First-principles data

* Cu2Ba4AsP in P2/m, monoclinic, cell parameters taken from Ba4Au2AsP: HISS calculated smallest direct gap 1.378 eV
* Pd3Sc2Mg in P4/mmm, tetragonal: HSE formation energy -1.00 eV per atom
* Pt3Ir3Nb2 in Fmmm, orthorhombic: r2SCAN+D3(BJ)-ATM density of states within about 0.4 eV of the Fermi level 0.544 states/eV per atom, energy of mixing from NbIr3 and NbPt3 in the Pm-3m structure -2.961 meV/atom
* PdZnLa2O6 in R-3, rhombohedral: PET-OMat-S (machine-learned potential) bulk modulus 145 GPa
* IrPdCuAl in F-43m, +1% uniaxial strain along [110], other dimensions held: r²SCAN calculated band gap 0.00 eV
* NbGeAs in P4/nmm, tetragonal: MS0 density of states within about 0.2 eV of the Fermi level 0.264 states/eV per atom
* Cu3Te2 in P-3m1, trigonal: PET-OMAD-S (machine-learned potential) formation energy 0.08 eV per atom
* Zn3HgMg2Se6 in P3m1, trigonal: GGA-PBEsol (remark: without LO-TO splitting) highest zone-center phonon 322 cm⁻¹
* Pb4PBiO in I4mm, on the lattice of Ba4PBiO: GGA-PBEsol density of states within about 0.2 eV of the Fermi level 0.139 states/eV per atom
* zinc-blende GaAs in F-43m, +3.6% uniaxial strain along [111]: r²SCAN volume 23.3 Å³ per atom; vs observed: unstrained GaAs (F-43m): volume 22.59 Å³/atom (diffraction)
* Al in I4/mmm: vdW-DF3-opt1 volume 17.2 Å³ per atom; vs observed: Al (Fm-3m): volume 16.60 Å³/atom (diffraction)
* Ta2Zr2CN in P2/m, monoclinic: r2SCAN+D3(BJ) (remark: without LO-TO splitting) highest zone-center phonon 639 cm⁻¹
* Pd3LiAg2O6 in P2/m: GGA-PBEsol volume 12.4 Å³ per atom
* Na2InGaH4 in Amm2: SOGGA11 (remark: doubtful) long-wavelength refractive index (mean over directions) 2.801
* V2ZrC2 in R-3m, rhombohedral: MACE-MPA-0 (machine-learned potential) elastic constant C44 36.08 GPa, Poisson's ratio (Hill average) 0.342, longitudinal speed of sound in a polycrystal 6.755 km/s, transverse speed of sound in a polycrystal 3.309 km/s, elastic Debye temperature 485.5 K
* V5Nb in Cmmm, orthorhombic: GGA-PBEsol bulk modulus 190 GPa
* In4SOTe4 in Imm2: MACE-MPA-0+D3(BJ) (machine-learned potential) formation energy -0.34 eV per atom
* Cu4FeS4 in I-42m, tetragonal, at p = 4.5 GPa: GGA-PBEsol (remark: without LO-TO splitting) highest zone-center phonon 405 cm⁻¹
* Al2Se3 in Cc, monoclinic, +2% (001) biaxial strain: r²SCAN (remark: without LO-TO splitting) highest zone-center phonon 420 cm⁻¹
* Zr3O in R-3c: LDA (remark: doubtful: it includes the strain energy of another functional's geometry) formation energy -1.60 eV per atom
* Nb2Ta2AsN3 in Pmm2, orthorhombic, +1.6% biaxial strain in (001), no Poisson relaxation: GGA-PBEsol energy relative to the unstrained cell 12.98 meV/atom, mean in-plane stress, positive in tension 10.33 GPa
* TaGaBa2O6 in Fm-3m, cubic: LDA (remark: doubtful) hole mass (harmonic mean over directions) 1.272 m_e
* Zn4Ca4SiGe3 in Imm2, orthorhombic: PET-OMat-S (machine-learned potential) volume 21.6 Å³ per atom
* MgRbAsBrCl5 in P1, triclinic: LDA energy of mixing from RbMgAsCl6 and RbMgAsBr6 in the P312 structure -1.915 meV/atom
* CaCN2 in R-3m, rhombohedral: DSH calculated band gap 6.08 eV
* ScBr3 in Pm-3m, cubic: GGA-PBEsol volume 35.6 Å³ per atom
* AlB2-type WB2 in P6/mmm, hexagonal: HSE (remark: doubtful: the cells may differ in a second way, such as a distortion that only some of them made, so their differences needn't come from the stated change) highest zone-centre vibration of the computed cell 886.4 cm⁻¹
* AgAl5Se8 in F-43m, cubic: GGA-PBEsol (remark: doubtful) mean electronic relative permittivity 8.727, long-wavelength refractive index (mean over directions) 2.954
* Cd2AuAgCs2Se4 in C2/m, monoclinic: GGA-PBEsol hole mass (harmonic mean over directions) 0.667 m_e, shear modulus (Hill average) 8.19 GPa, Young's modulus (Hill average) 21.57 GPa, highest zone-centre vibration of the computed cell 238.5 cm⁻¹, energy of mixing from CsAuCdSe2 and CsAgCdSe2 in the Cmme structure -2.116 meV/atom, Poisson's ratio (Hill average) 0.316
* Al4Ni3Ag in Cmmm, orthorhombic: HSE (remark: without LO-TO splitting) highest zone-center phonon 363 cm⁻¹
* ZnSrC2O6 in R-3, rhombohedral: r²SCAN volume 11.6 Å³ per atom
* Al3GaN4 in Cm, monoclinic, -0.5% (001) biaxial strain: LMBJ calculated smallest direct gap 4.774 eV; vs observed: Al0.75Ga0.25N (alloy, wurtzite, P63mc): band gap 5.25 eV (film, 300 K, deep-UV photoluminescence)